Simulation summary

| formula | space group | system | theory | remark | result | measured |
|---|---|---|---|---|---|---|
| PtPdCo2Si4 | Pm | - | PBEsol | - | N(E) within ~0.2 eV of E_F 0.292 states/eV per atom | - |
| Cd4As2S | P3m1 | - | PBEsol | - | N(E) within ~0.2 eV of E_F 0.090 states/eV per atom | - |
| Sb2MnFeO6 | R3 | +3% uniaxial strain along [0001], other dimensions held | PBEsol | - | N(E) within ~0.2 eV of E_F 0.318 states/eV per atom; DOS spin polarization near E_F -100 %; maximum spin magnetic moment on a single atom 3.655 μ_B; E_strain 2.341 meV atom⁻¹; σ_uniaxial (tensile > 0) 2.484 GPa | - |
| K2CoPdF6 | P4/mmm | lattice fixed to that of K2CoNiF6 | WC | doubtful: a missing or small moment may come from starting with too little spin, or none | N(E) within ~0.2 eV of E_F 0.588 states/eV per atom; DOS spin polarization near E_F -76.80 % | - |
| NiCuAl2 | P4/mmm | +1% biaxial strain in the (100) plane, other dimensions held | PBEsol | - | N(E) within ~0.2 eV of E_F 0.225 states/eV per atom; average Fermi velocity 9.226 10⁵ m/s; E_strain 2.497 meV atom⁻¹; half-trace of the in-plane stress tensor (compression negative) 3.128 GPa | - |
| Ti2InC MAX phase | - | +2.25% uniaxial deformation along [11-20] | PBE | - | N(E) within ~0.2 eV of E_F 0.314 states/eV per atom; E_strain 6.090 meV atom⁻¹; σ_uniaxial (tensile > 0) 5.587 GPa | - |
| Ag2CuSn | P-6m2 | on the lattice of Pd2CuSn | PBEsol | - | N(E) within ~0.2 eV of E_F 0.405 states/eV per atom | - |
| ordered LaAl1.5In0.5 | Pmm2 | biaxial ε_∥ = +1%, (001) plane | r2SCAN | - | N(E) within ~0.2 eV of E_F 0.483 states/eV per atom | - |
| ordered Mo0.875W0.125 | Im-3m | -2% uniaxial deformation along [001] | r2SCAN+rVV10 | doubtful | N(E) within ~0.2 eV of E_F 0.494 states/eV per atom | - |
| TaSnPtS6 | P3m1 | - | rev-vdW-DF2 | - | N(E) within ~0.2 eV of E_F 0.237 states/eV per atom | - |
| PdPtSi | P-62m | - | vdW-DF | - | N(E) within ~0.2 eV of E_F 0.173 states/eV per atom | - |
| Sr2CdInBi4 | I-4m2 | - | LDA | - | N(E) within ~0.2 eV of E_F 0.302 states/eV per atom | - |
| Hf2ZrTiN4 | P2/m | biaxial ε_∥ = +2%, (001) plane | PBE | - | N(E) within ~0.2 eV of E_F 0.393 states/eV per atom; E_strain 12.74 meV atom⁻¹; half-trace of the in-plane stress tensor (compression negative) 9.017 GPa | - |
| MnCo4Ni3 | P-4m2 | - | RPBE | - | N(E) within ~0.2 eV of E_F 1.078 states/eV per atom; DOS spin polarization near E_F -38.93 %; maximum spin magnetic moment on a single atom 2.924 μ_B | - |
| W2MoCrN4 | P-3m1 | -3% strain along [0001], no Poisson relaxation | r2SCAN | doubtful: the average over energy may be far from the value at the Fermi level itself, and can even change the other way | N(E) within ~0.2 eV of E_F 0.418 states/eV per atom | - |
| Li2InSb | P4/mmm | +1.6% biaxial strain in the (001) plane | PBEsol | - | N(E) within ~0.2 eV of E_F 0.297 states/eV per atom | - |
| Co3NiSi4 | R3 | - | r2SCAN | - | N(E) within ~0.2 eV of E_F 0.368 states/eV per atom | - |
| β-ZrSi | Cmcm | -2.25% biaxial strain in the (010) plane, other dimensions held | LDA | - | N(E) within ~0.2 eV of E_F 0.255 states/eV per atom; E_strain 22.14 meV atom⁻¹; half-trace of the in-plane stress tensor (compression negative) -9.934 GPa | - |
| BaCo2ZrO6 | P4/mmm | - | PBE | doubtful | N(E) within ~0.2 eV of E_F 0.508 states/eV per atom | - |
| NbNBr | Pmn21 | +1% uniaxial deformation along [100] | r2SCAN+D3(BJ) | - | N(E) within ~0.2 eV of E_F 0.426 states/eV per atom; E_strain 1.055 meV atom⁻¹; σ_uniaxial (tensile > 0) 1.475 GPa | - |
| TiBiFe2O6 | R3 | - | PBEsol | not the ground state | N(E) within ~0.2 eV of E_F 0.571 states/eV per atom; DOS spin polarization near E_F -99.11 %; maximum spin magnetic moment on a single atom 3.498 μ_B | - |
| Co3Ni3Cd2C2 | P4mm | +1.5% biaxial strain in the (110) plane, other dimensions held | LDA | - | N(E) within ~0.2 eV of E_F 0.766 states/eV per atom; maximum spin magnetic moment on a single atom 0.001 μ_B | - |
| rock-salt CrN | Fm-3m | - | WC+SOC | not the ground state | N(E) within ~0.2 eV of E_F 1.233 states/eV per atom; average Fermi velocity 2.169 10⁵ m/s; maximum spin magnetic moment on a single atom 2.187 μ_B | ordered moment 2.4 μB (for Cr, in the orthorhombic phase below the Néel point, by neutron diffraction) |
| AgIn | P4/mmm | +3.6% (001) biaxial strain, out-of-plane dimension fixed | LDA | - | N(E) within ~0.2 eV of E_F 0.361 states/eV per atom; average Fermi velocity 11.56 10⁵ m/s; E_strain 26.98 meV atom⁻¹; half-trace of the in-plane stress tensor (compression negative) 5.497 GPa | - |